We ran PET-OMat-S (machine-learned potential) on Zr3SiP (space group Cmcm, No. 63) and found that its bulk modulus is 110 GPa.
When ordered VNbS2.5Se1.5 (space group Pm, No. 6) (ferromagnetic (001) planes stacked antiferromagnetically) is calculated with rev-vdW-DF2, the magnetic moment is 0.02 μB per atom.
When cubic double perovskite TaBiBa2O6 is calculated with revTPSS, the reciprocal of the direction-averaged inverse hole effective mass is 0.358 m0.
We ran PBEsol on GaAlPSb (space group Pmc21) (on the lattice of GaAlAsSb) and found that its bulk modulus is 50 GPa.
When Zr2TiV2N5 (space group R3m, No. 160) is calculated with r2SCAN, the ΔH_f is -1.60 eV atom⁻¹.
We ran PBEsol+DMFT on V3Mn4Ge (space group R-3m) and found that its largest persistent d-electron local moment in the paramagnet is 0.680 Bohr magnetons, its instantaneous d-shell moment (maximum over sites) is 2.165 Bohr magnetons and its quasiparticle mass enhancement is 1.713.
We ran HSE06 on Al2Au2Sr (space group P4/nmm, No. 129) and found that its volume is 21.4 Å3/atom.
We ran PET-MAD-S 1.6 (machine-learned potential) on Al2In4N3As3 (space group P3m1, No. 156) and found that its volume is 19.6 Å3/atom.
When K2H4FeS2O10 (space group P-1, No. 2) is calculated with PBEsol, the largest on-site spin moment is 3.588 Bohr magnetons.
We ran PBEsol on NbCuO3 (space group P2_1/c, No. 14) (+0.8% equibiaxial strain in (100)) and found that its volume is 10.9 Å3/atom. In the lab, unstrained NbCuO3 (C2/m) shows a volume of 13.54 Å³/atom (diffraction).
When TaNa3F8 (space group C2/c, No. 15) ((100) plane strained biaxially by +2%, remaining dimensions unchanged) is calculated with PET-OMat-S+D3(BJ) (machine-learned potential), the elastic strain energy is 2.933 meV atom⁻¹ and the avg. in-plane stress (+ = tension) is 1.800 GPa.
We ran r2SCAN on AlNb6Sb (space group Pm-3, No. 200) and found that its N(E) within ~0.2 eV of E_F is 1.291 states/eV per atom.
We ran DD-RSH-CAM on KSbI4 (space group C2/m, No. 12) (+0.75% equibiaxial strain in (100)) and found that its calculated direct gap E_g,dir is 2.744 eV.
When PbCd3Te4 (space group Pm-3m, No. 221) is calculated with PBEsol, the ν (Hill average) is 0.303, the isotropic aggregate V_P is 3.317 km s⁻¹, the transverse acoustic velocity v_T in polycrystalline form is 1.763 km s⁻¹ and the θ_D from the mean sound velocity is 191.8 K.
We ran mBEEF on Pd2Ta5 (space group I4/mmm, No. 139) (remark: doubtful: it includes the strain energy of another functional's geometry) and found that its ΔH_f is -0.22 eV atom⁻¹.
We ran HSE06 on Rb2NiBr5 (space group I4mm) and found that its calculated E_gap is 0.97 eV.